Ba2CePtO6 (Fm-3m): theory against experiment

### Lattice constant a
| source | value | notes |
|---|---|---|
| lab | 8.409 Å | diffraction |
| DFT-PBEsol | 8.38 Å | calculated |
| DFT-r2SCAN | 8.437 Å | calculated |

### Volume
| source | value | notes |
|---|---|---|
| lab | 14.86 Å³/atom | diffraction |
| DFT-HSE06 | 14.78 Å³/atom | calculated |
| DFT-r2SCAN | 15.01 Å³/atom | calculated |
| DFT-PBE | 15.31 Å³/atom | calculated |
| r2SCAN+U | 15.02 Å³/atom | calculated |